crystal  space group  functional  ΔEf [eV per atom]  lab value
Nb3Ti2S4  C2/m, #12  PBEsol  -1.20  -
Ba2YReO6  Fm-3m  r2SCAN  -2.92  -
In2(TeO3)3  P63/m  PBEsol  -1.24  -
InCdRhZr7  P4/mmm, #123  r2SCAN  -0.30  -
GaMgPSe  R3m, #160  r2SCAN+rVV10  -0.86  -
Bi2B3Br3  I4/mcm, #140  r2SCAN+rVV10  -0.39  -
Re3RuC2  Pmn21  r2SCAN  0.01  -
AlTi2Hf  Cmcm, #63  r2SCAN  -0.27  -
YPrSiO4Te  Pbcm, #57  r2SCAN  -3.15  -
Sc6MgC2O6  Fm-3m, #225  r2SCAN  -2.79  -
Ga2Be3Si6O18  C222, #21  r2SCAN  -2.76  -
Ir2Mn3NaAs  P4/nmm, #129  r2SCAN  -0.52  -
Ca2MgFe(CO3)4  P-1  r2SCAN+U  -2.24  -
GaSiAsO6  P312  r2SCAN  -2.03  -
Sc2Ba3O5I2  I4/mmm, #139  r2SCAN  -3.12  -
Sn3Pb7Au3Pt7Zr7Sc3  R3m, #160  r2SCAN+rVV10  -0.87  -
alpha-strontium germanate  -  r2SCAN+rVV10  -2.56  -
Nb7CuS16  P2/c, #13  r2SCAN+rVV10  -1.06  -
Zn4MgS5  Imm2, #44  r2SCAN  -1.09  -
Al5Sc4YLa5SiO23N  C2, #5  HSE06  -3.40  -
ZrTaC2  Fd-3m  r2SCAN  -0.90  -
NiMgO3  P-31c, #163  r2SCAN+rVV10  -1.79  -
TlRhTe2  R-3m  r2SCAN+rVV10  -0.36  -
AlRh2B2  Cmmm, #65  r2SCAN  -0.35  -
La2GeS  R-3m, #166  r2SCAN  -1.71  -
In2YBa3O4  P-42_1m, #113  r2SCAN  -2.44  -
Cu3Zn2TaO6  C2/m  r2SCAN  -1.59  -
RuSn7Zr24O64  Cm, #8  r2SCAN  -3.19  -
Tl2Hf4N3  P-3m1  r2SCAN  -1.21  -
TaCaN2  R-3m, #166  r2SCAN  -1.43  formation enthalpy = -643.7 kJ/mol (powder, high-temperature oxide melt drop solution calorimetry)
Cu3CsGe4Si3S12  P-43n, #218  r2SCAN+rVV10  -0.64  -
Mo3InCuI8  P-1, #2  r2SCAN+rVV10  -0.36  -